DFT results

Q: What does DFT (PBEsol) give for hexagonal diamond Si (P63/mmc) (at 4 GPa)?
A: The bulk modulus is 110 GPa.
Measurements on Si (Fd-3m) at ambient pressure find a bulk modulus of 100 GPa (single crystal, 298 K, from single-crystal elastic constants).

Task: estimate the DFT (PBEsol) result for cubic Co3RuAl4 (Im-3m).
Answer: density of states within about 0.4 eV of the Fermi level 0.368 states/eV per atom, shear modulus (Hill average) 132.2 GPa, Young's modulus (Hill average) 325.2 GPa, highest zone-centre vibration of the computed cell 424.6 cm⁻¹, energy of mixing from RuAl and CoAl in the Pm-3m structure -11.07 meV/atom and Poisson's ratio (Hill average) 0.230

Task: estimate the DFT (PBEsol) result for aluminum nitride ((0001)-plane biaxial strain: +2%, cell clamped out of plane).
Answer: theoretical band gap 3.62 eV
In experiments on unstrained AlN (wurtzite, P63mc), the band gap is 6.28 eV (300 K).

Q: What does DFT (r2SCAN) give for hexagonal nickel monoaluminide (P-6m2)?
A: The resistivity times mean free path, ρλ (in the basal plane) is 14.31 10⁻¹⁶ Ω m² and the resistivity times mean free path, ρλ (along c) is 6.429 10⁻¹⁶ Ω m².

Task: estimate the DFT (r2SCAN) result for trigonal magnesium germanium nitride (P3m1) ((0001) plane strained biaxially by -1.5%) (remark: doubtful).
Answer: hole mass (harmonic mean over directions) 0.699 m_e

Task: estimate the PET-MAD-S 1.6 (machine-learned potential) result for trigonal SrGaGeH (P3m1) ((0001) plane strained biaxially by +2%).
Answer: volume 19.7 Å³ per atom

Q: What does RPBE give for tetragonal palladium(II) oxide (P42/mmc) (external pressure of 10 GPa) (remark: without LO-TO splitting)?
A: The highest zone-center phonon is 593 cm⁻¹.
In the lab, PdO (P42/mmc) at ambient pressure shows a highest zone-centre phonon of 651 cm⁻¹ (B1g, highest of Raman-active modes only, Raman scattering).

Q: What does DFT (PBEsol) give for cubic beryllium telluride (F-43m) ((001) plane strained biaxially by +1.6%)?
A: The volume is 22.5 Å³ per atom.

Q: What does DFT (PBE) give for trigonal SrZn2As2 (P-3m1)?
A: The volume is 22.9 Å³ per atom.

Task: estimate the DFT (PBEsol) result for CrB-type vanadium monoboride.
Answer: lowest optical phonon at the zone centre (negative if imaginary) 292.4 cm⁻¹, electron-phonon coupling constant λ 0.186 and electrons' mean free path at 300 K 15.40 nm

Task: estimate the optB88-vdW result for trigonal AlBNP (P3m1).
Answer: volume 11.8 Å³ per atom

Q: What does DFT (PBE) give for orthorhombic WNbC2 (Pmm2) (cell parameters taken from WVC2)?
A: The density of states within about 0.2 eV of the Fermi level is 0.525 states/eV per atom and the mean Fermi velocity is 4.161 10⁵ m/s.

Q: What does DFT (PBEsol) give for tetragonal beryllium oxide (P42/mnm)?
A: The volume is 7.1 Å³ per atom.
When BeO (P42/mnm) is measured, the volume is 6.97 Å³/atom (diffraction).

Q: What does PET-MAD-S 1.6 (machine-learned potential) give for α-titanium ((0001) plane strained biaxially by +0.8%)?
A: The lowest optical phonon at the zone centre (negative if imaginary) is 115.5 cm⁻¹.

Task: estimate the DFT (PBEsol) result for tetragonal MoSiAs (P4/nmm).
Answer: elastic constant C33 309.4 GPa, elastic constant C44 94.64 GPa, Drude plasma energy (mean over directions) 4.211 eV, Drude plasma energy (in the basal plane) 4.240 eV, Drude plasma energy (along c) 4.152 eV and resistivity times mean free path, ρλ (mean over directions) 12.33 10⁻¹⁶ Ω m²

Task: estimate the DFT (PBE) result for rhombohedral B2AsSb (R3m) (external pressure of 4 GPa).
Answer: hole mass (harmonic mean over directions) 0.233 m_e